First-principles data

| Compound | Symmetry | Method | Volume [Å³/atom] | experiment |
|---|---|---|---|---|
| niobium monocarbide | P6̄m2 | PET-OMat-S (machine-learned potential) | 11.8 | NbC (Fm-3m): volume = 11.16 Å³/atom (diffraction) |
| ordered ZrPtSi₀.₇₅Ge₀.₂₅ | Pm | PBEsol | 16.3 | - |
| WCo5Pt6 | Cmmm | r2SCAN+rVV10 | 13.6 | - |
| ordered Hg₀.₂₅Zn₀.₇₅Te | Pmm2 | PET-OMat-S (machine-learned potential) | 31.2 | - |
| ScTa₅Nb₃ | Imm2 | PBEsol | 18.1 | - |
| Sc₂HfP₂ | P4/mbm | PBEsol | 17.2 | - |
| Co₂Pt₃Ni₄ | C2/m | EAM (force field) | 11.9 | - |
| MoRh3Zn2 | P4/mmm | r2SCAN+SOC | 13.7 | - |
| PdSnS | Pca2₁ | SCAN+rVV10 | 19.2 | - |
| ordered Mg₆AgAl₀.₅Ga₀.₅ | Cmmm | PET-OMat-S (machine-learned potential) | 21.0 | - |
| SnSSe | C2/c | rVV10 | 25.4 | - |
| τ-manganese aluminum | P4/mmm | PBEsol | 12.7 | - |